{"compound": "D019 Mn3Ge", "system": "-1.2% biaxial strain parallel to (11-20)", "method": "DFT-PBEsol", "lowest ω_opt(Γ) (< 0 if imaginary) [cm^-1]": 125.8}
{"compound": "monoclinic MgCdNb2S7 (magnesium cadmium niobium sulfide)", "space_group": "C2, no. 5", "method": "MS1", "cell volume per atom [Å3/atom]": 25.8}
{"compound": "tetragonal Mg-Ti-Ru compound MgTiRu2", "space_group": "P4/mmm, no. 123", "method": "optB88-vdW", "remark": "doubtful: it includes the strain energy of another functional's geometry", "E_form [eV atom⁻¹]": -0.39}
{"compound": "monoclinic CaWO4 (calcium tungsten oxide)", "space_group": "P2/c, no. 13", "system": "+1.6% biaxial strain parallel to (100)", "method": "DFT (r2SCAN)", "remark": "without LO-TO splitting", "highest-frequency Γ mode without LO–TO splitting [cm^-1]": 908, "expt.": "unstrained CaWO4 (scheelite, I41/a): highest zone-centre phonon = 912 cm⁻¹ (single crystal, Raman, Ag mode)"}
{"compound": "monoclinic ScSeF", "space_group": "C2/m, no. 12", "method": "rVV10", "remark": "without LO-TO splitting", "highest-frequency Γ mode without LO–TO splitting [cm^-1]": 376}
{"compound": "tetragonal Sr-Au-Zn-Ga compound SrAuZn2Ga", "space_group": "I4mm, no. 107", "method": "DFT (r2SCAN)", "density of electronic states g(E) within roughly 0.2 eV on either side of the Fermi level [states/eV per atom]": 0.458, "ħω_p (directional average) [eV]": 5.500, "Drude ħω_p (ab-plane component) [eV]": 5.479, "Drude plasma energy ħω_p along the c axis [eV]": 5.542, "(ρλ)_avg over directions [10⁻¹⁶ Ω m²]": 12.96, "basal-plane ρλ [10⁻¹⁶ Ω m²]": 11.87}
{"compound": "trigonal Zn5MgSe4Te2", "space_group": "P31m, no. 157", "method": "PET-OMat-S+D3(BJ) (machine-learned potential)", "lowest ω_opt(Γ) (< 0 if imaginary) [cm^-1]": 42.76, "lattice thermal conductivity (κ_xx + κ_yy + κ_zz)/3 at 300 K [W/(m·K)]": 8.204, "phonon thermal conductivity κ_ph in the plane normal to c at 300 K [W/(m·K)]": 8.345, "phonon thermal conductivity along the c-axis at 300 K [W/(m·K)]": 7.921, "mean phonon thermal conductivity κ_ph at 300 K, excluding phonon-isotope scattering [W/(m·K)]": 8.463}
{"compound": "tetragonal LaAg2GaS4 (lanthanum silver gallium sulfide)", "space_group": "I-4, no. 82", "method": "DFT-PBEsol", "computed bandgap energy [eV]": 1.49}
{"compound": "CaF2-type CrO2", "method": "DFT (r2SCAN)", "remark": "without LO-TO splitting", "highest-frequency Γ mode without LO–TO splitting [cm^-1]": 630, "expt.": "CrO2 (P42/mnm): highest zone-centre phonon = 682 cm⁻¹ (polarized Raman spectroscopy)"}
{"compound": "monoclinic ordered Sr2Cd0.5Hg0.5As2", "space_group": "Cm, no. 8", "system": "+1% biaxial strain parallel to (001)", "method": "DFT-PBEsol", "energy difference ΔE with respect to the unstrained lattice [meV/atom]": 1.489, "⟨σ_∥⟩ (tension positive) [GPa]": 0.848}
{"compound": "orthorhombic HfCa6Se5S3", "space_group": "Fmm2, no. 42", "method": "DFT (r2SCAN)", "density ρ [g/cm^3]": 3.864, "average nearest-neighbor distance [Å]": 2.768, "unit-cell parameter a [Å]": 11.52, "lattice constant b [Å]": 11.68, "length of lattice vector c [Å]": 11.62, "mean interatomic distance between sulfur and its 5 nearest neighbouring atoms [Å]": 2.837}
{"compound": "orthorhombic La-Cu-In compound La4CuIn3", "space_group": "Pmm2, no. 25", "system": "uniaxial [010] strain of +1%, laterally clamped", "method": "DFT (r2SCAN)", "lowest ω_opt(Γ) (< 0 if imaginary) [cm^-1]": 24.67}
{"compound": "monoclinic Al2Te3 (aluminum telluride)", "space_group": "Cc, no. 9", "system": "at a pressure of 0.5 GPa", "method": "TPSSh", "computed E_g (direct) [eV]": 2.220, "expt.": "Al2Te3 (wurtzite, P63mc) at ambient pressure: optical gap = 2.2 eV (300 K)"}
{"compound": "monoclinic LaScTa2O8 (lanthanum scandium tantalum oxide)", "space_group": "C2, no. 5", "system": "-3% biaxial strain parallel to (100)", "method": "GW (G₀W₀@HSE06)", "computed bandgap energy [eV]": 5.94}
{"compound": "MnCr2SnO6", "space_group": "R3", "method": "r2SCAN+rVV10", "highest spin magnetic moment among all atomic sites [Bohr magnetons]": 4.255}
{"compound": "TiNbAl", "space_group": "P63/mmc", "method": "rev-vdW-DF2", "C33 [GPa]": 304.7, "C44 [GPa]": 60.64, "VRH Poisson's ratio": 0.272, "longitudinal wave velocity of the polycrystalline aggregate [km s⁻¹]": 6.588, "transverse elastic wave velocity in the polycrystal [km s⁻¹]": 3.686, "Debye temperature (elastic) [K]": 477.6}